First-principles data

SevenNet-l3i5+D3(BJ) (machine-learned potential) gives C4H12Br4FeP (space group F-43m) (-1% biaxial strain in the (001) plane) an energy relative to the unstrained cell of 0.135 meV/atom and a mean in-plane stress, positive in tension of -0.153 GPa.
G0W0+BSE gives orthorhombic C4H6N2Te2Pb (space group Pmmn) (pressurized to 1 GPa) a refractive index at 589 nm with excitons of 2.095.
LDA predicts that tetragonal CaMg2BN3 (space group I4/mmm) has an electron effective mass of 0.27 m_e.
r2SCAN gives Ca2Si3O8 (space group C2/m) an electron effective mass of 0.50 m_e.
r2SCAN gives hexagonal YPd2Zn3 (space group P6/mmm) a volume of 16.9 Å³/atom.
PET-OMat-S (machine-learned potential) predicts that Cr4AgCdSe8 (space group F-43m) has a volume of 22.4 Å³/atom.
SCAN predicts that orthorhombic LaO3 (space group Cmcm) has a density of states within about 0.2 eV of the Fermi level of 0.203 states/eV per atom.
PET-OMat-S (machine-learned potential) predicts that rhombohedral Cd2Cu5S7 (space group R3m) has an elastic constant C44 of 6.39 GPa, a Poisson's ratio (Hill average) of 0.422, a longitudinal speed of sound in a polycrystal of 4.305 km/s, a transverse speed of sound in a polycrystal of 1.579 km/s and an elastic Debye temperature of 197.5 K.
vdW-DF-cx gives orthorhombic NbWSn2Te8 (space group Pmm2) a density of states within about 0.4 eV of the Fermi level of 0.634 states/eV per atom.
As measured, TaPt3 (Pmmn) has a volume of 15.39 Å³/atom (diffraction). HSE06 gives cubic TaPt3 (space group Pm-3m) a volume of 15.5 Å³/atom.
PBEsol gives rhombohedral Mg2ZrPbO6 (space group R3) (at the lattice parameters of Mg2ZrSnO6) an elastic constant C33 of 221.8 GPa, an elastic constant C44 of 80.37 GPa, a Poisson's ratio (Hill average) of 0.297, a longitudinal speed of sound in a polycrystal of 6.398 km/s, a transverse speed of sound in a polycrystal of 3.437 km/s and an elastic Debye temperature of 508.6 K.
HSEsol predicts that hexagonal ZrCo5 (space group P6/mmm) has a magnetic moment of 1.32 μB/atom.
HSE06@PBE gives monoclinic Cd2HgZnS4 (space group Pm) ((001) plane strained biaxially by +1.5%) a theoretical smallest direct gap of 1.656 eV.
AM05 predicts that orthorhombic MgGeS3 (space group Pnma) has a hole mass (harmonic mean over directions) of 0.308 m_e.
PET-OMAD-S (machine-learned potential) gives tetragonal V2Ir3Zn (space group P4/mmm) a volume of 13.5 Å³/atom.
PBEsol gives orthorhombic Mn3Ni5 (space group Cmmm) a volume of 11.3 Å³/atom.
MS1 predicts that CoCu3C6N6 (space group P-31m) has a hole mass (harmonic mean over directions) of 1.903 m_e.
r2SCAN predicts that Cd2TeSO8 (space group P-4m2) (at 1 GPa) (remark: doubtful: the cell may not be fully relaxed) has a theoretical band gap of 2.87 eV.
PET-OMat-S (machine-learned potential) gives orthorhombic Mn2Ga2AlIn (space group Pmm2) (Pmm2 atomic arrangement with 100% mixed pairs) an energy relative to the Amm2 order of 2.640 meV/atom.
r2SCAN predicts that TiTe3 (space group P4/mmm) (+1% biaxial strain in the (110) plane) has a magnetic moment of 0.48 μB/atom.
Experiment gives unstrained Cr2B (I4/mcm) a volume of 9.67 Å³/atom (diffraction). MACE-MPA-0 (machine-learned potential) predicts that tetragonal Cr2B ((001) plane strained biaxially by +1%) has a volume of 9.5 Å³/atom.
PBEsol gives hexagonal WO3 (space group P6/mmm) ((11-20) plane strained biaxially by +1%) (remark: doubtful) a hole mass (harmonic mean over directions) of 1.878 m_e.
LDA gives tetragonal CeAu2Ga2 (space group I4/mmm) (at the lattice parameters of CeAu2Si2) (remark: doubtful) a magnetic moment of 0.10 μB/atom.
r2SCAN gives orthorhombic Ca3YNP2 (space group Immm) a hole mass (harmonic mean over directions) of 0.307 m_e.
PBEsol predicts that ZrTaMo6 (space group Amm2) has a lowest optical phonon at the zone centre (negative if imaginary) of 143.1 cm⁻¹.
r2SCAN+rVV10 predicts that tetragonal ordered Ga0.2Al0.8As (space group I-4m2) (under uniaxial strain of +2% in the [110] direction, other dimensions fixed) (remark: doubtful) has an electron effective mass of 0.33 m_e.
LDA gives Li5PO (space group P4/mmm) a volume of 10.7 Å³/atom.
SevenNet-0 (machine-learned potential) gives orthorhombic ScFeC2 (space group Amm2) (at the lattice parameters of ErFeC2) a shear modulus (Hill average) of 40.83 GPa, a Young's modulus (Hill average) of 108.8 GPa, a Poisson's ratio (Hill average) of 0.332, a longitudinal speed of sound in a polycrystal of 6.125 km/s, a transverse speed of sound in a polycrystal of 3.072 km/s and an elastic Debye temperature of 448.4 K.
evGW0@PBEsol predicts that rhombohedral PtS2 (space group R-3m) (pressurized to 2 GPa) has a theoretical smallest direct gap of 2.017 eV.
GFN1-xTB (tight binding) predicts that Ga4NP3 (space group P3m1) (+2% uniaxial strain along [1-100]) has an energy relative to the unstrained cell of 2.476 meV/atom and a uniaxial stress, positive in tension of 1.931 GPa.
Measurements on InAs0.5Sb0.5 (alloy, zinc blende, F-43m) find a band gap of 0.11 eV (film, 5 K, magneto-infrared transmission). r2SCAN predicts that tetragonal ordered InAs0.5Sb0.5 (space group P-4m2) has a theoretical band gap of 0.00 eV.
evGW@r2SCAN gives orthorhombic Li8SnGeO8 (space group Amm2) (+3% [010]/[001] shear strain) an onset of strong absorption (10 per μm) of 7.116 eV, a reflectance at 589 nm of 5.463 %, a refractive index at 589 nm of 1.610, an extinction coefficient at 589 nm of 0.000, a refractive index at 193 nm of 1.829 and an extinction coefficient at 193 nm of 0.000.